When Sr₂Fe₃O₅ (Cmmm) is calculated with PBEsol, the density of states N(E) averaged over approximately EF ± 0.2 eV is 0.641 states/eV per atom, the spin polarization ratio near the Fermi energy is -55.90 % and the largest atomic spin magnetic moment is 2.559 Bohr magnetons.
We ran LDA on NbAs (niobium monoarsenide) (R3m) and found that its calculated energy gap is 0.00 eV. As measured, NbAs (I41md) has a band gap of 0 eV (a metal, no gap).
We ran OFR2 on MgIr₂Sn₂ (P3̄m1) ((112̄0) in-plane biaxial strain of +1.5%) and found that its volume is 18.9 Å³/atom.
We ran HSE06+D3 on 3R-molybdenum(IV) selenide ([112̄0] axis strained uniaxially by -1%) and found that its minimum optical phonon frequency ω_min at the Γ point (imaginary modes negative) is 177.8 1/cm.
We ran r2SCAN on Ca₂NI (P6₃/mmc) ((101̄0) in-plane biaxial strain of +1%) and found that its lattice parameter c is 14.66 Å, its mass per unit volume is 3.976 g/cm^3, its mean NN distance is 2.691 Å, its minimum first-shell distance around Ca is 2.486 Å, its first-shell Ca bond distance (max.) is 2.518 Å and its lattice strain perpendicular to the (101̄0) planes is -0.496 %.
We ran PET-OMat-S (machine-learned potential) on HfZrPt₄Ni₂ (I4/mmm) and found that its bulk modulus K is 214 GPa.
We ran r2SCAN on Sr₂SiF₈ (C2/m) (+3% [001] uniaxial strain, lateral dimensions fixed) and found that its minimum optical phonon frequency ω_min at the Γ point (imaginary modes negative) is 79.72 1/cm.
We ran HSE06 on ZnGa2GeN4 (Pm) and found that its calculated smallest direct gap is 2.279 eV. Experiment gives ZnGa2GeN4 (alloy, P63mc) a band gap of 3.02 eV.
We ran MACE-MPA-0 (machine-learned potential) on Ba5OSe4 (Immm) and found that its volume is 34.2 Å³/atom.
When Co₂HfGa (P4/mmm) ((001) in-plane biaxial strain of +1.5%) is calculated with r2SCAN, the cell length a is 4.091 Å, the lattice parameter c is 3.227 Å, the mass per unit volume is 11.26 g/cm^3, the mean NN distance is 2.605 Å, the minimum first-shell distance around Ga is 2.605 Å and the first-shell Ga bond distance (max.) is 2.893 Å.
When Sn₅S₂Te₃ (Cm) ((001) in-plane biaxial strain of -1%) is calculated with HSE12s, the calculated energy gap is 0.00 eV.
We ran vdW-DF2 on MgCd4SSe4 (R3m) and found that its volume is 30.5 Å³/atom.
We ran OFR2 on PtAl (P3m1) and found that its formation energy is -0.57 eV per atom. In experiments on PtAl (P213), the formation enthalpy is -47.95 kcal/mol (298 K).
When La₂Cr₄SiGe₃C₂ (I4mm) is calculated with rev-vdW-DF2, the net magnetic moment μ is 0.38 μ_B/atom.
When CuAu-I-type MnPd is calculated with PBEsol (remark: not the ground state), the minimum optical phonon frequency ω_min at the Γ point (imaginary modes negative) is 192.9 1/cm.
When HfZrBi (I4/mmm) is calculated with AM05, the volume is 23.0 Å³/atom.
When BaSrMgB₂O₆ (Cm) is calculated with r2SCAN+D3(BJ), the formation energy is -3.07 eV per atom.
We ran r2SCAN on KTaO₃ (potassium tantalum oxide) (Pm3̄m) (applied [001]–[110] shear of +2.4%) and found that its mean NN distance is 2.156 Å, its minimum first-shell distance around O is 1.995 Å and its first-shell O bond distance (max.) is 1.995 Å.
We ran r2SCAN on Al₃As₂Sb (I4̄m2) ((001) in-plane biaxial strain of -4.5%) and found that its volume is 23.7 Å³/atom.
When V₂AgCu (P4mm) is calculated with PBEsol, the formation energy is 0.20 eV per atom.
When Mg₃Ga (Pm3̄m) is calculated with r2SCAN (remark: without LO-TO splitting), the highest-frequency Γ mode without LO–TO splitting is 285 1/cm.
We ran r2SCAN on InCdBiCl₆ (P312) (remark: without LO-TO splitting) and found that its highest-frequency Γ mode without LO–TO splitting is 246 1/cm.
When CrAu2Pd (P4/mmm) is calculated with HSE06, the volume is 16.4 Å³/atom.
When CdZn₄Se₃Te₂ (Imm2) is calculated with r2SCAN+rVV10, the calculated smallest direct gap is 1.219 eV.